Simulation summary

- Sb3AlP4 (P-4m2): PET-OMAD-S (machine-learned potential) (remark: without LO-TO splitting) highest-frequency Γ mode without LO–TO splitting 414 1/cm
- InAg2Au (P-6m2, #187): DFT (PBEsol) lattice constant a 3.016 Å, lattice parameter c 9.231 Å, crystallographic density Dx 12.05 g cm⁻³, average nearest-neighbour interatomic distance 2.870 Å
- α-MoB2, at a pressure of 15 GPa: DFT (PBEsol) volume per atom 8.3 Å^3/atom [experimental value: MoB2 (P6/mmm) at ambient pressure: volume = 8.27 Å³/atom (diffraction)]
- In2ScYN4 (P4mm, #99): DFT (PBEsol) (remark: doubtful) static εr 83.4
- ordered W0.5Mo0.5C (P-6m2, #187): DFT (PBE) formation energy per atom -0.21 eV per atom
- LiAg (R-3m): PW91 near-Fermi-level density of states (DOS, window half-width ≈ 0.4 eV) 0.278 states/eV per atom
- D022 Al3Ta (I4/mmm, #139): PET-OMat-S (machine-learned potential) volume per atom 16.0 Å^3/atom [experimental value: volume = 15.75 Å³/atom (293 K, diffraction)]
- ordered In0.5Ga0.5BN2 (I-4, #82): DFT (PBEsol) volume per atom 8.9 Å^3/atom
- rock-salt TiN (Fm-3m, #225), under uniaxial strain of +1% in the [111] direction: MEAM (force field) volume per atom 9.6 Å^3/atom [experimental value: unstrained TiN (Fm-3m): volume = 9.49 Å³/atom (diffraction)]
- B2 AlRu: r2SCAN meta-GGA near-Fermi-level density of states (DOS, window half-width ≈ 0.2 eV) 0.766 states/eV per atom, Fermi-surface average of vF 5.745 10⁵ m/s
- O3-NaRhO2 (R-3m), +2% biaxial strain in the (11-20) plane: DFT (PBEsol) GH 63.54 GPa, Hill Young's modulus EH 160.7 GPa, total energy per atom referenced to zero strain 6.060 meV/atom, mean in-plane stress (negative in compression) 4.596 GPa, Voigt-Reuss-Hill Poisson ratio ν_VRH 0.265
- α-Mg: r2SCAN meta-GGA (remark: without LO-TO splitting) highest-frequency Γ mode without LO–TO splitting 265 1/cm [experimental value: highest zone-centre phonon = 7.23 THz, or 241 cm⁻¹ (hcp, 290 K, Γ3+ mode, from force-constant fit to measured phonon data)]